With TM, we obtain for CaCu2SiAs (I4mm) (on the lattice of CaPd2SiAs) a theoretical VBM–CBM gap of 0.00 eV.
With PBE0, we obtain for Ba3Mg3AsP2H3 (R3) a theoretical VBM–CBM gap of 3.27 eV.
With DFT (PBEsol), we obtain for the Nb-Ni-Mo compound Nb3NiMo4 (P4/mmm) a theoretical VBM–CBM gap of 0.00 eV.
With GW (G₀W₀@HSE06), we obtain for SrLa2S2F4 (I4/mmm) a theoretical VBM–CBM gap of 3.63 eV.
Calculations on molybdenum chromium nitride (MoCrN) (P4/nmm) with HSE12s yield a theoretical VBM–CBM gap of 0.00 eV.
With HISS, we obtain for ruthenium palladium nickel germanide (RuPd2NiGe2) (P-4m2) (ε_[001] = +0.5%, uniaxial) a theoretical VBM–CBM gap of 0.00 eV.
Experiment gives SnO (P4/nmm) a band gap of 0.7 eV (indirect, approximate). Calculations on SnO (tin(II) oxide) (Pca21) with HSE06 hybrid DFT yield a theoretical VBM–CBM gap of 2.26 eV.
With vdW-DF-cx, we obtain for W2VSi2 (P4/mbm) a theoretical VBM–CBM gap of 0.00 eV.
Measurements on SnS (orthorhombic, Pnma) at ambient pressure find a band gap of 1.1 eV (approximate). Calculations on herzenbergite (stannous sulfide) (at a pressure of 4.5 GPa) with r2SCAN meta-GGA yield a theoretical VBM–CBM gap of 0.63 eV.
With r²SCANh, we obtain for KNaLiVTe4 (I-4) a theoretical VBM–CBM gap of 1.22 eV.
Calculations on lanthanum carbide (LaC) (I-43m) with SOGGA yield a theoretical VBM–CBM gap of 0.00 eV.
Calculations on FrBaF3 (R3c) with HSE06 hybrid DFT yield a theoretical VBM–CBM gap of 7.21 eV.
Calculations on MgZn4Se3Te2 (Cm) ((001) in-plane biaxial strain of +2%) with r²SCAN+SOC yield a theoretical VBM–CBM gap of 1.57 eV.
With HSE06 hybrid DFT, we obtain for In3Ga3NPSb4 (Pmm2) a theoretical VBM–CBM gap of 0.00 eV.
Calculations on AgAl4 (R-3m) with AM05 yield a theoretical VBM–CBM gap of 0.00 eV.
Calculations on K2AgYI6 (R3) with WC yield a theoretical VBM–CBM gap of 2.43 eV.
With r2SCAN meta-GGA, we obtain for TiPTe (Immm) a theoretical VBM–CBM gap of 0.00 eV.
Calculations on scandium indium gallium nitride (Sc3In3Ga2N8) (P2/m) ((010) in-plane biaxial strain of +1.2%) with HSE06 hybrid DFT yield a theoretical VBM–CBM gap of 2.22 eV.
Calculations on scandium aluminum nitride (ScAl3N4) (Amm2) with DFT-LDA yield a theoretical VBM–CBM gap of 3.12 eV.
Calculations on V5Cr (Cmmm) with HSE12s (remark: doubtful: it relaxed to a cell whose proportions differ from the given one's by over 8%) yield a theoretical VBM–CBM gap of 0.00 eV.
Calculations on Cd2MgHg2ZnS6 (Cm) ((001) in-plane biaxial strain of -3%) with DD-RSH-CAM yield a theoretical VBM–CBM gap of 2.27 eV.
Calculations on cesium bismuth oxide (Cs2Bi2O5) (P1) (ε_[100] = -2.25%, uniaxial) with evGW0@r²SCAN yield a theoretical VBM–CBM gap of 3.27 eV.
With HSE06 hybrid DFT, we obtain for TlHBr (Immm) a theoretical VBM–CBM gap of 3.45 eV.
Measurements on BaTaNO2 (cubic perovskite, Pm-3m) find a band gap of 1.8 eV (powder, diffuse reflectance). With DD-r²SCANH, we obtain for BaTaNO2 (P4mm) a theoretical VBM–CBM gap of 2.97 eV.
With DFT (PBEsol), we obtain for Ag2InBS4 (I-4) ((001) in-plane biaxial strain of +2%) a theoretical VBM–CBM gap of 0.98 eV.
When CuBiS2 (Pnma) at ambient pressure is measured, the band gap is 1.65 eV. Calculations on copper bismuth sulfide (CuBiS2) (Pnma) (at a pressure of 4.5 GPa) with HSE06 hybrid DFT yield a theoretical VBM–CBM gap of 1.25 eV.
With DD-RSH-CAM, we obtain for SnHfSiGeO7 (P1) a theoretical VBM–CBM gap of 5.18 eV.
With AM05, we obtain for Cs2GeF2Cl4 (I4/mmm) (at a pressure of 4 GPa) a theoretical VBM–CBM gap of 2.63 eV.
With DFT-LDA, we obtain for VAl2 (Cmmm) (on the lattice of TiAl2) a theoretical VBM–CBM gap of 0.00 eV.
With HISS, we obtain for barium strontium oxide (BaSr3O4) (Pm-3m) (+2% biaxial (001) strain at constant perpendicular cell length) a theoretical VBM–CBM gap of 4.54 eV.
Calculations on Sn2Be2SSe3 (P3m1) with GW (G₀W₀@HSE06) yield a theoretical VBM–CBM gap of 0.76 eV.
With r2SCAN meta-GGA, we obtain for yttrium gallium germanide (Y2GaGe) (Amm2) a theoretical VBM–CBM gap of 0.00 eV.